alpha-Sn in Fd3̄m, no. 227, +0.5% equibiaxial strain in (001) | PBE (remark: without LO-TO splitting) | highest-frequency Γ mode without LO–TO splitting 180 cm-1; vs measured: Sn (diamond cubic (alpha-Sn), Fd-3m): highest zone-centre phonon 198 cm⁻¹ (film, 300 K, Raman spectroscopy)
CuBr in P6₃mc, no. 186, lattice fixed to that of CuCl | TPSS | calculated minimum direct band gap 1.081 eV; vs measured: unstrained CuBr (F-43m): band gap 3.07 eV
wurtzite ZnS, +0.75% equibiaxial strain in (0001) | Stillinger-Weber (force field) | strain energy 0.646 meV/atom | average in-plane normal stress (+ tensile, − compressive) 0.692 GPa
ordered Al₀.₇₅Ga₀.₂₅P in P4̄3m, no. 215 | PBEsol | volumetric mass density 2.796 g/cm³ | average nearest-neighbor distance 2.365 Å | a 5.463 Å | mean Al–neighbor distance (4 nearest neighbors) 2.366 Å | mean Ga–neighbor distance (4 nearest neighbors) 2.364 Å
ScGaAl₂N₄ in P4mm, no. 99, ε = +2% along [001], all other strain components zero | PBEsol | strain energy 3.951 meV/atom | σ (uniaxial, tension positive) 6.788 GPa
thortveitite (Sc2Si2O7) in C2/m | PBEsol | mean Sc–neighbor distance (6 nearest neighbors) 2.117 Å
LiBGeO₄ in I4̄, no. 82, at a pressure of 1.5 GPa | PBEsol | average volume per atom 10 Å^3/atom; vs measured: LiBGeO4 (I-4) at ambient pressure: volume 9.99 Å³/atom (diffraction)
RhAl₃ in P6̄m2, no. 187 | LDA | average volume per atom 15 Å^3/atom
Ta2NbRu3 in P4/mmm | PBE | density of states within about 0.2 eV of the Fermi energy 0.743 states/eV per atom
purple plague (AuAl₂) in Fm3̄m, no. 225 | PBE+D3(BJ) | calculated energy band gap 0.0 eV; vs measured: band gap 0 eV (a metal, no gap)
Li₂F in P3̄m1, no. 164, lattice fixed to that of Ag₂F | PBEsol | average nearest-neighbor distance 2.107 Å | average of the 3 shortest interatomic distances from the Li site 2.107 Å
ordered AuAl₁.₅Ga₀.₅ in Pn3̄m, no. 224 | PBEsol | density of states within about 0.4 eV of the Fermi energy 0.295 states/eV per atom | Voigt–Reuss–Hill shear modulus 38.22 GPa | VRH Young's modulus 102.8 GPa | frequency of the highest optical mode at Γ in the computed cell 298.7 cm-1 | energy relative to the composition-weighted average of AuGa₂ and AuAl₂ in their Fm3̄m forms 6.135 meV/atom | ν (Hill average) 0.345
TiRhAl₂ in P4/mmm, no. 123, lattice fixed to that of TiAgAl₂ | PBEsol | calculated energy band gap 0.0 eV
HfSiC₂ in P4̄m2, no. 115, +1% equibiaxial strain in (001) | PBE | strain energy 1.837 meV/atom | average in-plane normal stress (+ tensile, − compressive) 2.509 GPa
TiHfCN in P3m1 | PBE (remark: doubtful: it includes the strain energy of another functional's geometry) | E_f -1.2 eV atom⁻¹
BeZnSeTe in P3m1, no. 156, +0.75% equibiaxial strain in (0001) | PBEsol (remark: without LO-TO splitting) | highest-frequency Γ mode without LO–TO splitting 506 cm-1
Heusler ZrAu₂In | LDA | calculated energy band gap 0.0 eV
ordered AlSb₀.₅As₀.₅ in P4̄m2, no. 115 | PBE | Voigt–Reuss–Hill shear modulus 33.63 GPa | VRH Young's modulus 84.29 GPa | frequency of the highest optical mode at Γ in the computed cell 359.7 cm-1 | ν (Hill average) 0.253 | polycrystalline P-wave velocity 5.111 km/s | polycrystalline shear wave velocity 2.938 km/s
rhombohedral BaTiO₃ in R3m, no. 160, +1.5% [0001] uniaxial strain | PBE (remark: doubtful) | direction-averaged hole mass mh (harmonic mean) 1.237 m_e
chalcopyrite-type LiPN₂, at a pressure of 15 GPa | PBEsol | lowest optical phonon frequency at Γ (imaginary shown as negative) 366.3 cm-1 | average lattice thermal conductivity at 300 K 70.96 W/(m K) | in-plane (⊥ c) lattice thermal conductivity at 300 K 66.15 W/(m K) | c-axis phonon thermal conductivity κph at T = 300 K 80.56 W/(m K) | directionally averaged lattice thermal conductivity at 300 K without isotope scattering 74.14 W/(m K)
AuLi in P63/mmc | SevenNet-l3i5 (machine-learned potential) (remark: without LO-TO splitting) | highest-frequency Γ mode without LO–TO splitting 341 cm-1
YScGa₂N₄ in P4mm, no. 99 | PET-OMat-S+D3(BJ) (machine-learned potential) | E_f -1.0 eV atom⁻¹
CoSi in P2₁3, no. 198, lattice fixed to that of OsSi | HSEsol (remark: doubtful: the step to a band edge, which was taken from another method's bands, may not hold here) | calculated energy band gap 0.0 eV
HfZrNi₂Sn₂ in P4̄m2, no. 115 | PBEsol | average volume per atom 18 Å^3/atom